First-principles data

rhombohedral CaGeH (R-3m, no. 166) | GGA-PBEsol | product λ⟨ω²⟩ of EPC constant and mean square phonon frequency: 1043 meV² | Allen–Dynes logarithmic average frequency: 29.5 meV
trigonal LiMnSe2 (P3m1, no. 156) | r²SCAN | root mean square Fermi velocity: 3.42 10⁵ m/s | squared plasma energy (ħω_p)² of the majority spin channel less that of the minority channel: 6.1 eV²
hexagonal Ba4Nb2O9 (P63/m, no. 176) | r²SCAN+rVV10 | formation energy: -3.20 eV atom⁻¹
BaAuHSe (R3m) | HSE | calculated min. direct gap: 3.54 eV | density: 5.32 g cm⁻³
NaCl-type zirconium monophosphide | anisotropic Eliashberg theory in PBEsol | T_c (aniso. Eliashberg): 4.4 K
La2MgTiO6 (P21/c) | r²SCAN, of the electrons alone, at long wavelengths | refraction index: 2.252 | birefringence δ: 0.063
orthorhombic indium(I) bromide (Cmcm, no. 63) | r²SCAN+rVV10 | volume: 31.1 A^3/atom; vs measured: volume 32.67 Å³/atom (diffraction)
orthorhombic H2PRbS4 (Fdd2, no. 43) | r²SCAN | clamped-ion permittivity ε_∞ computed with the r2SCAN functional: 3.34
tetragonal ordered PdCd0.5Zn0.5 (I4/mmm, no. 139) | r²SCAN | electrical resistivity at 300 K: 3.7 μΩ·cm
trigonal Ca3Cd2N (P-3m1, no. 164) | r²SCAN | density: 3.95 g cm⁻³ | E_coh: 2.69 eV atom⁻¹ | DOS(E_F): 0.642 per eV per atom
rock-salt LaTe (Fm-3m) | anisotropic Eliashberg theory in PBEsol | T_c (aniso. Eliashberg): 0.2 K; vs measured: superconducting temperature 1.48 K (NaCl type)
NaIn (Fd-3m) | r²SCAN | B_0: 28 GPa
triclinic AgF5MgPb (P-1, no. 2) | r²SCAN, of the electrons alone, at long wavelengths | refraction index: 1.753 | birefringence δ: 0.046
monoclinic ordered Cd0.5Zn0.5PS3 (C2, no. 5) | r²SCAN+rVV10, averaged at 300 K | average hole effective mass: 1.023 mₑ
Cs6OTe2 (Fm-3m) | HSE | calculated min. direct gap: 2.57 eV
monoclinic AgBiO6Ti2 (Cm, no. 8) | r²SCAN | calculated electronic band gap: 2.09 eV